Calculated properties

Cr2CoB2 [P4/mbm], (101) surface, 5.2 Å film by HSE06 => magnetic moment per atom 1.31 μ_B/atom
Zr8NO3 [C2/m, no. 12], C_i (q = 0), 36-atom cell by r2SCAN => average DOS within approximately ±0.4 eV of the Fermi level 0.387 states/eV per atom
IrCo5 [P-62m, no. 189], (10-10) face, 11.3 Å film by r2SCAN => average DOS within approximately ±0.2 eV of the Fermi level 0.796 states/eV per atom, spin polarisation near the Fermi level -63.73 %, largest on-site spin moment 2.158 Bohr magnetons
Ti2AlN MAX phase, Sb_Ti, 1 in 16 by PBEsol => average DOS within approximately ±0.4 eV of the Fermi level 0.446 states/eV per atom
Nb2RuPd5 [Pbam], neutral N interstitial, 32-atom cell by HISS => average DOS within approximately ±0.4 eV of the Fermi level 0.287 states/eV per atom
Mg2PbS3 [P-3m1, no. 164] by r²SCAN+D3(BJ) => directionally averaged hole effective mass (harmonic mean) 0.427 m₀
nickel dichloride (NiCl2) [P63mc, no. 186], S_Cl (site 2 of 2), 1 in 16 by r²SCAN+rVV10 => calculated max. energy gap near E_F 1.107 eV, calculated energy separation between the highest filled and lowest empty states 0.000 eV [experiment: undoped NiCl2 (R-3m): band gap 4.7 eV (single crystal, 100 K, photoconductivity)]
In2GaAl3As6 [P31m, no. 157], In_Al (q = 0), 36-atom cell by evGW@r²SCAN => calculated max. energy gap near E_F 1.633 eV, calculated energy separation between the highest filled and lowest empty states 1.633 eV
FrCdP [P4/nmm, no. 129], (100) face, 15.7 Å film by r2SCAN => EA 2.37 eV
MoSTe [Imm2], sheet, 1 layer by LDA => EA 4.26 eV
CdZnO2 [I-42d, no. 122], v_Cd (q = 0), 32-atom cell, from the pure elements by PBEsol => E_form 4.51 eV
Zr3Se4 [C2/m, no. 12] by PBEsol => bulk elastic modulus 81 GPa
Hf3Ge2 [P4/mbm, no. 127], La_Hf (4-fold site), 1 in 18 by PBEsol => ΔE_sub 1.88 eV
In3GaAs4 [P-4m2, no. 115], In_Ga (q = 0), 32-atom cell, from the pure elements by PBEsol => E_form 0.13 eV
ScZr2Fe [Pnma, no. 62], W_Sc, 25% W by PBEsol => average DOS within approximately ±0.4 eV of the Fermi level 1.127 states/eV per atom
CaY3Zr2N6 [C2/m, no. 12], (100) face, 21.3 Å film by PBEsol => WF 2.79 eV
platinum(IV) selenide (PtSe2) [R-3m, no. 166] by HSEsol => calculated bandgap 0.85 eV [experiment: PtSe2 (1T, P-3m1): band gap 0.62 eV (film, bilayer, scanning tunneling spectroscopy)]
Ag6Cu5Al [Amm2, no. 38], v_Ag (q = 0) (next to 8 Ag, 2 Al and 2 Cu), 36-atom cell, from the pure elements by PBEsol => E_form 0.66 eV
BaSr4Ca8 [C2/m, no. 12] by PBEsol => minimum optical phonon frequency ω_min at the Γ point (imaginary modes negative) 28.23 cm^-1
Hf5Si4 [P41212, no. 92] by optB88-vdW => average DOS within approximately ±0.4 eV of the Fermi level 0.513 states/eV per atom
TaTi7Si7Ge [Pm], neutral Si vacancy (site 1 of 7), 32-atom cell by MVS => average DOS within approximately ±0.4 eV of the Fermi level 0.601 states/eV per atom
Mg2Rh2Si [P4/mbm, no. 127], C_i (q = 0), 40-atom cell by BEEF-vdW => average DOS within approximately ±0.4 eV of the Fermi level 0.312 states/eV per atom
UN2 [Fm-3m], (111) surface, 18.1 Å film by LDA+SOC => EA 5.03 eV
HgSbTeI [Cm] by revTPSS => directionally averaged hole effective mass (harmonic mean) 0.392 m₀
ScCoFeGe2 [I-4m2, no. 119], Ni_Fe, 1 in 5 by HSE06 => average DOS within approximately ±0.4 eV of the Fermi level 0.309 states/eV per atom
Pd7Cu3 [C2/m, no. 12], H_i (q = 0), 30-atom cell, Pd-rich by SOGGA (remark: doubtful: it includes the strain energy of another functional's geometry) => E_form -0.42 eV
AuGeP2 [I-42d], (110) surface, 7.8 Å film by PET-OMat-S (machine-learned potential) => specific surface energy 0.53 J m⁻²
SrFe2OS2 [Pmmn, no. 59] by PBEsol (remark: not the ground state) => average DOS within approximately ±0.4 eV of the Fermi level 0.776 states/eV per atom, spin polarisation near the Fermi level -0.41 %, Hill shear modulus 24.17 GPa, isotropic Young's modulus in the Voigt–Reuss–Hill (VRH) scheme 57.15 GPa, largest on-site spin moment 2.681 Bohr magnetons, ν_H 0.182 [experiment: ordered moment 3.3 μB (for Fe, 10 K, neutron powder diffraction)]
LuCuAs2 [P4/nmm, no. 129] by vdW-DF (remark: doubtful: it includes the strain energy of another functional's geometry) => formation energy -0.60 eV per atom
VRu3Ge2 [P4/mmm, no. 123], (101) face, 11.3 Å film by PET-OMat-S (machine-learned potential) => specific surface energy 1.80 J m⁻²
PbTe3 [P4/nmm, no. 129], Cl_Te (next to 6 Te), 1 in 24 by HSE06 (remark: doubtful: it includes the strain energy of another functional's geometry) => ΔE_sub -0.53 eV
NaMg2AlSe4 [I-42m] by LDA => electron effective mass m* 0.19 m₀